When NaInSnF6 in P312 (+0.5% biaxial strain in the (0001) plane) is calculated with mTASK, the calculated lowest direct bandgap is 5.816 eV.
When ordered RbCl0.25Br0.75 in Pm-3m, no. 221 (uniaxial strain ∥ [110]: +2.4%) is calculated with r2SCAN, the calculated lowest direct bandgap is 4.959 eV.
Experiment gives unstrained Bi2Se2Te (alloy, R-3m) a band gap of 0.25 eV (ARPES at 10-80 K). We ran DD-r²SCANH on skippenite (Bi2Se2Te) ((0001) in-plane biaxial strain of +1.5%, no out-of-plane cell relaxation) and found that its calculated lowest direct bandgap is 1.202 eV.
We ran HSE06 on ordered InP0.75As0.25 in P3m1, no. 156 and found that its calculated lowest direct bandgap is 1.035 eV and its direction-averaged hole mass mh (harmonic mean) is 0.179 m0.
When MgCd2S3 in I-4m2, no. 119 is calculated with GLLB-SC, the calculated lowest direct bandgap is 3.265 eV.
When Cd3Mg4S6Se in R3m, no. 160 is calculated with LDA, the calculated lowest direct bandgap is 1.618 eV.
When B7N5P2 in I-4m2, no. 119 (at 20 GPa) is calculated with r2SCAN, the calculated lowest direct bandgap is 1.242 eV.
We ran HSE06 on Ga2CO in I-42d and found that its calculated lowest direct bandgap is 2.805 eV.
When AlN (F-43m) is measured, the smallest direct gap is 5.93 eV (film, spectroscopic ellipsometry). We ran M08-SO on 3C-aluminum nitride and found that its calculated lowest direct bandgap is 8.499 eV.
When Cs2SrF4 in I4/mmm, no. 139 (at 4 GPa) is calculated with rev-vdW-DF2, the calculated lowest direct bandgap is 5.966 eV.
When spinel zinc gallate in Fd-3m, no. 227 (uniaxial strain ∥ [110]: +3%) is calculated with PBEsol, the calculated lowest direct bandgap is 2.499 eV.
When MgZn2S3 in I-4m2, no. 119 (+0.75% shear, axes [001] and [110]) is calculated with evGW0@r²SCAN, the calculated lowest direct bandgap is 4.166 eV.
When Zn2SiGeSe6 in R3 (-1.5% uniaxial strain along [0001]) is calculated with DD-r²SCANH, the calculated lowest direct bandgap is 1.216 eV.
Experiment gives SrZnO2 (Pnma) a band gap of 3.95 eV (nanostructure, optical absorption edge). When SrZnO2 (strontium zinc oxide) in Cmcm, no. 63 is calculated with DD-RSH-CAM, the calculated lowest direct bandgap is 5.092 eV.
We ran evGW0@r²SCAN on Pb2Hg4Se3S3 in P1, no. 1 ((001) in-plane biaxial strain of +3%, no out-of-plane cell relaxation) and found that its calculated lowest direct bandgap is 2.110 eV.
Experimentally, unstrained Bi2Te2Se (kawazulite, rhombohedral tetradymite-type, R-3m) has a band gap of 0.3 eV (single crystal, 295 K, infrared reflectance with Kramers-Kronig analysis). When tetradymite-type Bi2Te2Se in R-3m, no. 166 (uniaxial strain ∥ [1-100]: +3%) is calculated with GW (G₀W₀@r²SCAN), the calculated lowest direct bandgap is 0.488 eV.